DFT results

Within r2SCAN, monoclinic GaRuCl5 [C2/c] is found to have an atomic volume of 23.3 Å^3/atom.

Within r2SCAN+D4, orthorhombic Bi2O2S [Pnnm] is found to have an atomic volume of 17.7 Å^3/atom.

Within r2SCAN, orthorhombic TbNiGe3 [Cmmm] is found to have an atomic volume of 17.9 Å^3/atom.

cubic ThNH [F-43m] was studied in r2SCAN+rVV10, where its atomic volume equals 14.5 Å^3/atom.

Within r2SCAN, tetragonal BaTiRh [P4/nmm] is found to have an atomic volume of 30.2 Å^3/atom.

Within r2SCAN, YPaRu2 [Fm-3m] is found to have an atomic volume of 19.8 Å^3/atom.

Cd2As3Cl [C2/c] was studied in r2SCAN+rVV10, where its atomic volume equals 25.1 Å^3/atom.

hexagonal LaAuSn [P63mc] was studied in r2SCAN, where its atomic volume equals 26.4 Å^3/atom.

Within r2SCAN+rVV10, La5Ni2Ir3 [Immm] is found to have an atomic volume of 24.0 Å^3/atom.

Within r2SCAN, monoclinic HoWSiB2 [P21/m] is found to have an atomic volume of 12.9 Å^3/atom.

Within r2SCAN, orthorhombic ZrGa2 [Imma] is found to have an atomic volume of 17.4 Å^3/atom. When ZrGa2 (Cmmm) is measured, the volume is 17.69 Å³/atom (diffraction).

Within r2SCAN, trigonal CsAlSiO4 [P31c] is found to have an atomic volume of 16.2 Å^3/atom. In the lab, CsAlSiO4 (Pna21) shows a volume of 16.22 Å³/atom (diffraction).